First-principles data

Sr3Cr2O8 in C2, neutral Sr vacancy (10-fold site), 26-atom cell; HSE06 (remark: doubtful: the result may owe much to the strain of another method's geometry); calculated largest E_g near the Fermi energy 1.111 eV; calculated E_gap (HOMO-LUMO) 1.111 eV
Al2S3 in C2/m, neutral sulfur-site vacancy (site 2 of 3), 60 atoms/cell; HSE06; calculated largest E_g near the Fermi energy 1.814 eV; calculated E_gap (HOMO-LUMO) 1.814 eV [measured: undoped Al2S3 (α, P61): band gap 4.1 eV (300 K)]
Na3LiWO5 in P-1, neutral O vacancy (site 4 of 5), 40-atom cell; DD-PBE0 (remark: doubtful); calculated largest E_g near the Fermi energy 3.429 eV
Cd7Se3Te4 in P1; PBEsol; calculated largest E_g near the Fermi energy 0.414 eV; calculated E_gap (HOMO-LUMO) 0.414 eV
Cd3InGaO6 in R3m; r2SCAN; calculated largest E_g near the Fermi energy 0.525 eV; calculated E_gap (HOMO-LUMO) 0.525 eV
ReSc6O12 in R-3; r²SCAN50 (remark: doubtful); calculated largest E_g near the Fermi energy 5.070 eV
Cr3InMg2S8 in R-3m; M05-2X (remark: not the ground state); calculated largest E_g near the Fermi energy 4.554 eV; calculated E_gap (HOMO-LUMO) 4.554 eV; maximum local spin moment 3.190 Bohr magnetons
P4N3Cl11 in R3; BEEF-vdW; calculated largest E_g near the Fermi energy 2.689 eV; calculated E_gap (HOMO-LUMO) 2.689 eV
PtNaRbAs2 in Cmcm, silicon-for-arsenic substitution, sublattice concentration 1/16; HSE06; calculated largest E_g near the Fermi energy 0.426 eV; calculated E_gap (HOMO-LUMO) 0.000 eV
α-PbO2-type GeO2, lithium-for-germanium substitution, sublattice concentration 1/8; PBEsol; calculated largest E_g near the Fermi energy 1.904 eV; calculated E_gap (HOMO-LUMO) 0.000 eV [measured: undoped GeO2 (amorphous): optical gap 5.63 eV]
Cu2ZnSnO4 in C2/m, neutral Sn vacancy, 32-atom cell; DD-RSH-CAM (remark: doubtful); calculated largest E_g near the Fermi energy 0.346 eV
M'-TaLuO4 in P2/c, tellurium-for-lutetium substitution, sublattice concentration 1/4; r2SCAN; calculated largest E_g near the Fermi energy 3.224 eV; calculated E_gap (HOMO-LUMO) 0.000 eV
WBa2O5 in Pnma, selenium-for-oxygen substitution (site 3 of 4), sublattice concentration 1/20; rVV10; calculated largest E_g near the Fermi energy 1.779 eV; calculated E_gap (HOMO-LUMO) 1.779 eV [measured: undoped WBa2O5 (Pnma): band gap 3.9 eV (powder, UV-vis diffuse reflectance)]
Mg2BaP2 in I4/mmm; r2SCAN; calculated largest E_g near the Fermi energy 1.058 eV; calculated E_gap (HOMO-LUMO) 1.058 eV
wurtz-kesterite SnCoLi2S4; vdW-DF2; calculated largest E_g near the Fermi energy 0.811 eV; calculated E_gap (HOMO-LUMO) 0.811 eV [measured: band gap 2.42 eV (monoclinic)]
Zn2HgMgTe4 in P3m1, neutral magnesium-site vacancy, 32 atoms/cell; r2SCAN; calculated largest E_g near the Fermi energy 1.059 eV; calculated E_gap (HOMO-LUMO) 0.000 eV
Zn3CdS2Te2 in P3m1; r2SCAN; calculated largest E_g near the Fermi energy 0.828 eV; calculated E_gap (HOMO-LUMO) 0.828 eV
YHBr2 in R3m; rVV10; calculated largest E_g near the Fermi energy 3.457 eV; calculated E_gap (HOMO-LUMO) 3.457 eV
wurtzite-derived Zn2PN3, mercury-for-zinc substitution, 6.25% Hg doping; HSE06; calculated largest E_g near the Fermi energy 3.688 eV; calculated E_gap (HOMO-LUMO) 3.688 eV [measured: undoped Zn2PN3 (Cmc21): band gap 3.8 eV (powder, 295 K, diffuse reflectance)]
NbTa2K3O9 in Cmmm; vdW-DF-cx; calculated largest E_g near the Fermi energy 1.888 eV; calculated E_gap (HOMO-LUMO) 1.888 eV
WCs2O2F4 in C2/m, sulfur-for-oxygen substitution, sublattice concentration 1/8; r²SCANh; calculated largest E_g near the Fermi energy 3.007 eV; calculated E_gap (HOMO-LUMO) 3.007 eV
cation-ordered rock salt NbLi3O4, arsenic-for-oxygen substitution (next to 5 Li and 1 Nb), sublattice concentration 1/16; r²SCAN+D3(BJ)-ATM; calculated largest E_g near the Fermi energy 1.278 eV; calculated E_gap (HOMO-LUMO) 0.775 eV
Pb2CoTeO6 in C2/m, Cr substituting for Co, 1 in 4; r²SCAN0 (remark: doubtful); calculated largest E_g near the Fermi energy 2.412 eV
GeBi4Te7 in P-3m1; HSE06; calculated largest E_g near the Fermi energy 0.902 eV; calculated E_gap (HOMO-LUMO) 0.902 eV [measured: band gap 0.21 eV (powder, temperature dependence of resistivity in the intrinsic region)]